{"formula": "TaRuN", "sg": "P4/nmm", "xc": "PBE", "lattice constant a [Å]": 3.023, "lattice constant c [Å]": 7.980}
{"formula": "WMoSe4", "sg": "C2/m", "case": "sheet, 2 layers", "xc": "LDA", "electron affinity [eV]": 4.15}
{"formula": "BiSbTe3", "case": "neutral bismuth on the antimony site (BiSb) in a sheet, 20-atom supercell, referenced to the pure elements", "xc": "PET-OMat-S (machine-learned potential)", "defect formation energy [eV]": -0.24}
{"formula": "BiScSb2Se2Te4", "sg": "Pm", "xc": "WC", "hole mass (harmonic mean over directions) [m_e]": 0.399}
{"formula": "cubic Ge3N4", "sg": "No. 220", "case": "neutral vacant germanium site (VGe), 28-site supercell, μ_Ge at the Ge-rich limit", "xc": "PBE", "defect formation energy [eV]": 7.50}
{"formula": "tetragonal BPS4", "sg": "No. 82", "experiment": "BPS4 (I222): volume 22.15 Å³/atom (diffraction)", "xc": "SevenNet-0+D3(BJ) (machine-learned potential)", "volume [Å³/atom]": 18.3}
{"formula": "Mg2Cd2STe3", "sg": "Pmm2", "case": "neutral Te vacancy (site 2 of 2), 32-atom cell", "xc": "PBEsol", "calculated widest gap near the Fermi level [eV]": 1.510, "calculated gap between filled and empty levels [eV]": 1.510}
{"formula": "monoclinic Sc5GaN6", "sg": "No. 12", "case": "(1 0 0) surface plane, film thickness 13.5 Å", "xc": "vdW-DF2", "electron affinity [eV]": 3.32}
{"formula": "PtGa", "sg": "P213", "case": "(001) surface, 7.5 Å film", "xc": "vdW-DF", "work function [eV]": 4.64}
{"formula": "rhombohedral InTe", "sg": "No. 160", "case": "free-standing 2D crystal, 3-layer-thick film", "xc": "SevenNet-l3i5+D3(BJ) (machine-learned potential)", "cleavage energy [J/m2]": 0.28}
{"formula": "LiAl3", "case": "(111)-oriented film, t ≈ 12 Å, outermost Al atoms replaced with In", "xc": "PBEsol", "work function [eV]": 3.94}
{"formula": "rhombohedral KNaSb2O6", "sg": "No. 146", "xc": "PBE", "calculated band gap [eV]": 2.58}
{"formula": "monoclinic PbCd2SeTe2", "sg": "No. 8", "xc": "r²SCAN", "mean distance from Cd to its 4 nearest neighbours [Å]": 2.819}
{"formula": "monoclinic Sn2Sb2Te5", "sg": "No. 8", "case": "bismuth-for-tellurium substitution (BiTe) (site 3 of 5), 1 out of 20", "xc": "r²SCAN", "mean distance from the doped site to its 5 nearest neighbours [Å]": 3.154}
{"formula": "orthorhombic Th2CeO6", "sg": "No. 71", "case": "(0 0 1) surface plane, film thickness 5.8 Å", "xc": "r2SCAN+D4", "ionization energy [eV]": 4.26}
{"formula": "monoclinic YSc5N6", "sg": "No. 10", "case": "carbon-for-nitrogen substitution (CN) (site 4 of 4), 1 out of 12", "xc": "PBE", "calculated gap between filled and empty levels [eV]": 0.000}